First-principles data

CaIrO3-type Al₂O₃, external pressure of 4.5 GPa
functional: HSE06+BSE
refractive index at 589 nm with excitons: 1.844
expt.: Al2O3 (ruby, R-3c) at ambient pressure: refractive index 1.77 (ruby)

Al₃Ga₃In₂N₈ (space group P3m1, trigonal)
functional: r2SCANh
calculated band gap: 2.13 eV

Pd₂Ni₂GeTa (space group P4mm, tetragonal)
functional: HSE06
remark: doubtful: it includes the strain energy of another functional's geometry
formation energy: -0.27 eV per atom

C₁₀H₉NO₂ (space group P2₁, monoclinic), external pressure of 1 GPa
functional: PBEsol+D3(BJ)
calculated band gap: 2.65 eV

CdMnSc₂C (space group P4/mmm, tetragonal), keeping the Sc₂MnAuC lattice
functional: HSE06
spin polarisation near the Fermi level: 24.47 %
largest spin moment on one atom: 3.209 μB

HfNb2P (space group Cmcm), at 15 GPa
functional: PBEsol
density of states within about 0.2 eV of the Fermi level: 0.473 states/eV per atom

C₂N₂ (space group Pbca, orthorhombic), external pressure of 0.5 GPa
functional: HSE06+D3
remark: doubtful: the cell may not be fully relaxed
hole mass (harmonic mean over directions): 3.236 m_e

ordered Zn₀.₅Hg₀.₅S (space group P2₁/m, monoclinic)
functional: GLLB-SC
calculated band gap: 1.73 eV

GaIn₆Sb₇ (space group R3, rhombohedral)
functional: LDA
calculated band gap: 0.00 eV

Fe₂Sc₄O (space group I4/mmm, tetragonal), keeping the Sc₄Ga₂O lattice
functional: r²SCAN
net magnetic moment: 0.45 μB per atom

Ga3AlPSb3 (space group R3m), +1% biaxial strain in the (0001) plane
functional: r²SCAN
density of states within about 0.2 eV of the Fermi level: 0.034 states/eV per atom
energy relative to the unstrained cell: 2.042 meV/atom
mean in-plane stress, positive in tension: 1.256 GPa

Ag₃Rh₅ (space group Pmm2, orthorhombic)
functional: r²SCAN
density: 11.56 g/cm³
mean distance to the nearest neighbour: 2.679 Å
lattice constant a: 2.736 Å
lattice constant b: 9.013 Å
lattice constant c: 4.880 Å
mean distance from the Rh site to its 12 nearest neighbours: 2.765 Å

naphthalene (C₁₀H₈)
functional: r2SCAN+D3(BJ)-ATM
calculated band gap: 3.22 eV
expt.: band gap 5.5 eV (upper end of the quoted range of measured gaps)

W₂B₃ (space group Cmcm, orthorhombic)
functional: MACE-MPA-0 (machine-learned potential)
bulk modulus: 350 GPa

AlTaCo₂ (space group P4/mmm, tetragonal), keeping the Ti₂TaAl lattice
functional: r²SCAN
density of states within about 0.2 eV of the Fermi level: 0.391 states/eV per atom
mean Fermi velocity: 3.830 10⁵ m/s
spin polarisation near the Fermi level: 42.03 %
shear modulus (Hill average): 47.36 GPa
Young's modulus (Hill average): 103.2 GPa
elastic constant C11: 109.9 GPa

Ba2Fe2O5 (space group P4/mmm), spins 90° spiral
functional: PBEsol+U
remark: doubtful
energy relative to the parallel start: -107.6 meV per Fe atom

wolframite-type NbInO₄, -0.8% [100] uniaxial strain
functional: MACE-MPA-0 (machine-learned potential)
energy relative to the unstrained cell: 0.329 meV/atom
uniaxial stress, positive in tension: -1.039 GPa

BiSb₂Te₃ (space group P3̄m1, trigonal)
functional: PBEsol
remark: doubtful: it includes the strain energy of another functional's geometry
formation energy: -0.13 eV per atom

MnO₄ (space group P2/m, monoclinic), ↑↓↑↓ spin stacking of (100) planes
functional: rev-vdW-DF2
density of states within about 0.4 eV of the Fermi level: 0.690 states/eV per atom
largest spin moment on one atom: 1.088 μB
energy relative to the ferromagnetic start: 36.17 meV per Mn atom

InGe3O6H3 (space group R3m)
functional: LDA
remark: doubtful: it includes the strain energy of another functional's geometry
formation energy: -1.17 eV per atom

Mo₂W₃Ta₃ (space group Immm, orthorhombic), +2.4% [001] uniaxial strain
functional: PBEsol
volume: 16.4 Å³ per atom

TaNbZr2Ti4As4 (space group Amm2)
functional: r²SCAN
calculated band gap: 0.00 eV

ZnHgCd₄S₆ (space group P3m1, trigonal)
functional: PBEsol
bulk modulus: 63 GPa

1T-TaS₂
functional: LAK
calculated band gap: 0.00 eV

SnO (space group Pmn2₁, orthorhombic), -1% equibiaxial strain in (100)
functional: HSE06+D3(BJ)
calculated smallest direct gap: 2.508 eV
hole mass (harmonic mean over directions): 0.691 m_e
expt.: unstrained SnO (P4/nmm): smallest direct gap 2.27 eV

TaGe (space group Fm3̄m, cubic)
functional: MS1
density of states within about 0.2 eV of the Fermi level: 0.605 states/eV per atom
mean Fermi velocity: 6.148 10⁵ m/s

chalcopyrite MgGeAs₂
functional: HSE06
onset of strong absorption (10 per μm): 2.275 eV
reflectance at 589 nm: 34.97 %
refractive index at 589 nm: 3.883
extinction coefficient at 589 nm: 0.199
refractive index at 193 nm: 1.626
extinction coefficient at 193 nm: 2.382

Ni₅Co (space group P2/m, monoclinic), under biaxial strain of +1.5% in the (100) plane, other dimensions fixed
functional: SevenNet-l3i5 (machine-learned potential)
energy relative to the unstrained cell: 7.881 meV/atom
mean in-plane stress, positive in tension: 7.556 GPa

Sn₂Zn₂SrLa (space group P3̄m1, trigonal)
functional: PET-OMat-S (machine-learned potential)
volume: 27.8 Å³ per atom

IrBa₃O₆ (space group C2/m, monoclinic), under biaxial strain of +2.4% in the (010) plane, other dimensions fixed
functional: r²SCAN
remark: doubtful: two programs disagree under PBEsol
largest spin moment on one atom: 1.655 μB
energy relative to the unstrained cell: 11.65 meV/atom

Si₉C₇ (space group P3m1, trigonal)
functional: r2SCAN+rVV10
density of states within about 0.4 eV of the Fermi level: 0.181 states/eV per atom

IrB₂ (space group Pmmn, orthorhombic), external pressure of 15 GPa
functional: PBEsol
reflectance at 589 nm: 55.41 %
refractive index at 589 nm: 2.232
extinction coefficient at 589 nm: 3.095
refractive index at 193 nm: 2.376
extinction coefficient at 193 nm: 1.753